First-principles data

LiBGeO<sub>4</sub> in I-4, -0.5% biaxial strain in the (110) plane; GGA-PBEsol (remark: without LO-TO splitting); top optical phonon: 931 cm⁻¹
Y<sub>3</sub>Hg<sub>2</sub>Al<sub>7</sub> in R-3m; PET-MAD-S 1.6 (machine-learned potential) (remark: without LO-TO splitting); top optical phonon: 371 cm⁻¹
Ag<sub>3</sub>BiSe<sub>4</sub> in I-42m; PET-OMat-S (machine-learned potential) (remark: without LO-TO splitting); top optical phonon: 164 cm⁻¹
KNa<sub>2</sub>VSe<sub>4</sub> in I-42m; PET-OMat-S+D3(BJ) (machine-learned potential) (remark: without LO-TO splitting); top optical phonon: 362 cm⁻¹
C<sub>18</sub>H<sub>10</sub>F<sub>2</sub>N<sub>2</sub>O<sub>4</sub> in P-1, at 3 GPa; r2SCAN+D3(BJ) (remark: without LO-TO splitting); top optical phonon: 3300 cm⁻¹
Ti<sub>3</sub>Rh<sub>4</sub>Ni in P4/mmm; PET-OMat-S (machine-learned potential) (remark: without LO-TO splitting); top optical phonon: 298 cm⁻¹
cadmium polonide (CdPo) in F-43m; HSE (remark: without LO-TO splitting); top optical phonon: 119 cm⁻¹
IrCu<sub>6</sub> in R-3m; MACE-MPA-0 (machine-learned potential) (remark: without LO-TO splitting); top optical phonon: 223 cm⁻¹
RuNi5Cu2 in P-6m2; PET-OMat-S (machine-learned potential) (remark: without LO-TO splitting); top optical phonon: 285 cm⁻¹
Zr<sub>4</sub>Ti<sub>2</sub>WBi in Amm2; MACE-MPA-0 (machine-learned potential) (remark: without LO-TO splitting); top optical phonon: 185 cm⁻¹
rock-salt RbCl in Fm-3m; GGA-PBEsol (remark: without LO-TO splitting); top optical phonon: 114 cm⁻¹ [observed: RbCl (Fm-3m): highest zone-centre phonon 118 cm⁻¹ (film, far-infrared transmission)]
MgZnSSe in R3m; PET-MAD-S 1.6 (machine-learned potential) (remark: without LO-TO splitting); top optical phonon: 346 cm⁻¹